Computed values

Formula	Symmetry	Functional	Result	experiment
Ga<sub>2</sub>B<sub>4</sub>As<sub>3</sub>Bi<sub>3</sub>	P3m1	MACE-MPA-0 (machine-learned potential)	C<sub>44</sub> 29.50 GPa; ν<sub>H</sub> 0.310; polycrystalline longitudinal sound velocity 4.279 km s⁻¹; transverse elastic wave velocity in the polycrystal 2.244 km s⁻¹; Debye temperature from elastic constants 274.0 K	-
TaRuAs	F-43m	DFT-r2SCAN	C<sub>44</sub> 85.17 GPa; ν<sub>H</sub> 0.343; polycrystalline longitudinal sound velocity 5.183 km s⁻¹; transverse elastic wave velocity in the polycrystal 2.533 km s⁻¹; Debye temperature from elastic constants 326.4 K	-
MgAgIn	F-43m	DFT-PBEsol	C<sub>44</sub> 18.22 GPa; ν<sub>H</sub> 0.368; polycrystalline longitudinal sound velocity 3.668 km s⁻¹; transverse elastic wave velocity in the polycrystal 1.676 km s⁻¹; Debye temperature from elastic constants 199.4 K	-
fcc Cu	-	DFT-PBEsol	C<sub>44</sub> 91.67 GPa; ν<sub>H</sub> 0.341; polycrystalline longitudinal sound velocity 5.110 km s⁻¹; transverse elastic wave velocity in the polycrystal 2.511 km s⁻¹; Debye temperature from elastic constants 373.4 K	C44 = 75.39 GPa (single crystal, 300 K), Poisson's ratio = 0.36 (commercially pure), longitudinal speed of sound = 4700 m/s, or 4.7 km/s (mean value), transverse speed of sound = 2260 m/s (mean value), Debye temperature = 315 K (fcc, mean value)
Cd<sub>5</sub>MgS<sub>4</sub>Te<sub>2</sub>	P3m1	PET-OMat-S (machine-learned potential)	C<sub>44</sub> 15.45 GPa; ν<sub>H</sub> 0.341; polycrystalline longitudinal sound velocity 3.775 km s⁻¹; transverse elastic wave velocity in the polycrystal 1.854 km s⁻¹; Debye temperature from elastic constants 202.3 K	-
PdIn2	Fm-3m	DFT-HSE06	C<sub>44</sub> 27.55 GPa; ν<sub>H</sub> 0.359; polycrystalline longitudinal sound velocity 3.777 km s⁻¹; transverse elastic wave velocity in the polycrystal 1.773 km s⁻¹; Debye temperature from elastic constants 212.5 K	-
LuScO<sub>2</sub>S	P4mm	PET-OMat-S (machine-learned potential)	C<sub>44</sub> 9.90 GPa; ν<sub>H</sub> 0.357	-
MgLaAgIn	F-43m	DFT (LDA)	C<sub>44</sub> 24.79 GPa; ν<sub>H</sub> 0.360; polycrystalline longitudinal sound velocity 3.688 km s⁻¹; transverse elastic wave velocity in the polycrystal 1.726 km s⁻¹; Debye temperature from elastic constants 202.8 K	-
Li<sub>3</sub>PO<sub>4</sub>	I-42m	PET-OMat-S (machine-learned potential)	C<sub>44</sub> 62.67 GPa; ν<sub>H</sub> 0.253; polycrystalline longitudinal sound velocity 7.341 km s⁻¹; transverse elastic wave velocity in the polycrystal 4.220 km s⁻¹; Debye temperature from elastic constants 650.2 K	-
LaPt<sub>2</sub>In<sub>2</sub>B	P4/mmm	PET-OMat-S (machine-learned potential)	C<sub>44</sub> 31.34 GPa; ν<sub>H</sub> 0.345; polycrystalline longitudinal sound velocity 3.838 km s⁻¹; transverse elastic wave velocity in the polycrystal 1.866 km s⁻¹; Debye temperature from elastic constants 229.7 K	-
ZrSi5N8	R-3m	PET-MAD-S 1.6+D3(BJ) (machine-learned potential)	C<sub>44</sub> 189.1 GPa; ν<sub>H</sub> 0.197; polycrystalline longitudinal sound velocity 10.93 km s⁻¹; transverse elastic wave velocity in the polycrystal 6.718 km s⁻¹; Debye temperature from elastic constants 1055 K	-
Al<sub>2</sub>NP	P3m1	GAM	C<sub>44</sub> 61.69 GPa; ν<sub>H</sub> 0.243; Vickers hardness predicted by an empirical model 10.03 GPa; polycrystalline longitudinal sound velocity 8.488 km s⁻¹; transverse elastic wave velocity in the polycrystal 4.942 km s⁻¹; Debye temperature from elastic constants 660.3 K	-
VWGe<sub>2</sub>Si<sub>2</sub>	P4mm	PET-OMAD-S (machine-learned potential)	C<sub>44</sub> 149.5 GPa; ν<sub>H</sub> 0.194; polycrystalline longitudinal sound velocity 6.375 km s⁻¹; transverse elastic wave velocity in the polycrystal 3.926 km s⁻¹; Debye temperature from elastic constants 538.1 K	-
In<sub>5</sub>Ga<sub>2</sub>AsSb<sub>6</sub>	R3m	PET-OMAD-S (machine-learned potential)	C<sub>44</sub> 19.77 GPa; ν<sub>H</sub> 0.292; Vickers hardness predicted by an empirical model 3.289 GPa; polycrystalline longitudinal sound velocity 3.622 km s⁻¹; transverse elastic wave velocity in the polycrystal 1.964 km s⁻¹; Debye temperature from elastic constants 205.7 K	-
Ag<sub>2</sub>ZnGa	I-4m2	MACE-MPA-0 (machine-learned potential)	C<sub>44</sub> 14.60 GPa; ν<sub>H</sub> 0.409; polycrystalline longitudinal sound velocity 3.163 km s⁻¹; transverse elastic wave velocity in the polycrystal 1.241 km s⁻¹; Debye temperature from elastic constants 163.3 K	-
Al<sub>2</sub>AsSb	P3m1	MACE-MPA-0 (machine-learned potential)	C<sub>44</sub> 25.85 GPa; ν<sub>H</sub> 0.297; Vickers hardness predicted by an empirical model 4.339 GPa; polycrystalline longitudinal sound velocity 5.020 km s⁻¹; transverse elastic wave velocity in the polycrystal 2.699 km s⁻¹; Debye temperature from elastic constants 301.4 K	-
Sr<sub>2</sub>BaIn	P4mm	SevenNet-0 (machine-learned potential)	C<sub>44</sub> 8.73 GPa; ν<sub>H</sub> 0.310; polycrystalline longitudinal sound velocity 2.707 km s⁻¹; transverse elastic wave velocity in the polycrystal 1.420 km s⁻¹; Debye temperature from elastic constants 131.9 K	-
TaW	P4/nmm	PET-OMAD-S (machine-learned potential)	C<sub>44</sub> 79.60 GPa; ν<sub>H</sub> 0.350; polycrystalline longitudinal sound velocity 4.242 km s⁻¹; transverse elastic wave velocity in the polycrystal 2.038 km s⁻¹; Debye temperature from elastic constants 267.3 K	-
ZnHfN<sub>2</sub>	I4<sub>1</sub>/amd	PET-OMat-S (machine-learned potential)	C<sub>44</sub> 103.0 GPa; ν<sub>H</sub> 0.285; polycrystalline longitudinal sound velocity 5.547 km s⁻¹; transverse elastic wave velocity in the polycrystal 3.040 km s⁻¹; Debye temperature from elastic constants 445.8 K	-
BaAuSi<sub>3</sub>	I4mm	MACE-MPA-0 (machine-learned potential)	C<sub>44</sub> 47.50 GPa; ν<sub>H</sub> 0.285; polycrystalline longitudinal sound velocity 4.282 km s⁻¹; transverse elastic wave velocity in the polycrystal 2.346 km s⁻¹; Debye temperature from elastic constants 282.0 K	-
CaMgLaAg	F-43m	DFT-PBEsol	C<sub>44</sub> 24.74 GPa; unscreened plasma energy averaged over polarisation directions 2.917 eV; ⟨ρλ⟩ (orientational average) 24.27 10⁻¹⁶ Ω m²; ν<sub>H</sub> 0.297; polycrystalline longitudinal sound velocity 3.731 km s⁻¹; transverse elastic wave velocity in the polycrystal 2.004 km s⁻¹	-
ScHfN<sub>2</sub>	P6<sub>3</sub>/mmc	MACE-MPA-0 (machine-learned potential)	C<sub>44</sub> 112.1 GPa; ν<sub>H</sub> 0.222; polycrystalline longitudinal sound velocity 6.819 km s⁻¹; transverse elastic wave velocity in the polycrystal 4.076 km s⁻¹; Debye temperature from elastic constants 592.1 K	-
MgAg<sub>2</sub>GeSe<sub>4</sub>	I-4	PET-MAD-S 1.6 (machine-learned potential)	C<sub>44</sub> 17.09 GPa; ν<sub>H</sub> 0.372; polycrystalline longitudinal sound velocity 3.577 km s⁻¹; transverse elastic wave velocity in the polycrystal 1.612 km s⁻¹; Debye temperature from elastic constants 183.2 K	-
Ti<sub>2</sub>N<sub>2</sub>O	I4/mmm	PET-OMAD-S (machine-learned potential)	C<sub>44</sub> 22.05 GPa; ν<sub>H</sub> 0.387; polycrystalline longitudinal sound velocity 8.300 km s⁻¹; transverse elastic wave velocity in the polycrystal 3.559 km s⁻¹; Debye temperature from elastic constants 498.5 K	-
CaZn<sub>7</sub>O<sub>8</sub>	P3m1	rigid-ion Morse (force field)	C<sub>44</sub> 36.89 GPa; ν<sub>H</sub> 0.397; polycrystalline longitudinal sound velocity 5.716 km s⁻¹; transverse elastic wave velocity in the polycrystal 2.359 km s⁻¹; Debye temperature from elastic constants 344.1 K	-
YScCu<sub>2</sub>O<sub>2</sub>Te<sub>2</sub>	P4mm	SevenNet-0+D3(BJ) (machine-learned potential)	C<sub>44</sub> 21.26 GPa; ν<sub>H</sub> 0.345; polycrystalline longitudinal sound velocity 4.254 km s⁻¹; transverse elastic wave velocity in the polycrystal 2.069 km s⁻¹; Debye temperature from elastic constants 267.5 K	-
SrCrF<sub>6</sub>	P312	PET-OMat-S (machine-learned potential)	C<sub>44</sub> 30.21 GPa; ν<sub>H</sub> 0.308; polycrystalline longitudinal sound velocity 3.945 km s⁻¹; transverse elastic wave velocity in the polycrystal 2.077 km s⁻¹; Debye temperature from elastic constants 272.3 K	-
B<sub>5</sub>PAs<sub>3</sub>Sb	R3m	PET-OMat-S+D3(BJ) (machine-learned potential)	C<sub>44</sub> 104.8 GPa; ν<sub>H</sub> 0.161; Vickers hardness predicted by an empirical model 17.26 GPa; polycrystalline longitudinal sound velocity 7.429 km s⁻¹; transverse elastic wave velocity in the polycrystal 4.723 km s⁻¹; Debye temperature from elastic constants 641.7 K	-
SnCo<sub>3</sub>Ge<sub>2</sub>	P6/mmm	MACE-MPA-0 (machine-learned potential)	C<sub>44</sub> 71.78 GPa; ν<sub>H</sub> 0.275; polycrystalline longitudinal sound velocity 5.843 km s⁻¹; transverse elastic wave velocity in the polycrystal 3.255 km s⁻¹; Debye temperature from elastic constants 441.7 K	-
Mg<sub>2</sub>Cd<sub>3</sub>HgTe<sub>6</sub>	P3m1	PET-OMat-S (machine-learned potential)	C<sub>44</sub> 10.85 GPa; ν<sub>H</sub> 0.338; polycrystalline longitudinal sound velocity 3.132 km s⁻¹; transverse elastic wave velocity in the polycrystal 1.548 km s⁻¹; Debye temperature from elastic constants 156.9 K	-
YCd<sub>2</sub>BiO<sub>6</sub>	R3	SevenNet-0 (machine-learned potential)	C<sub>44</sub> 50.51 GPa; ν<sub>H</sub> 0.334; polycrystalline longitudinal sound velocity 5.119 km s⁻¹; transverse elastic wave velocity in the polycrystal 2.553 km s⁻¹; Debye temperature from elastic constants 349.6 K	-
NiCu<sub>2</sub>Si	I-4m2	PET-OMat-S (machine-learned potential)	C<sub>44</sub> 76.69 GPa; ν<sub>H</sub> 0.361; polycrystalline longitudinal sound velocity 5.465 km s⁻¹; transverse elastic wave velocity in the polycrystal 2.546 km s⁻¹; Debye temperature from elastic constants 378.6 K	-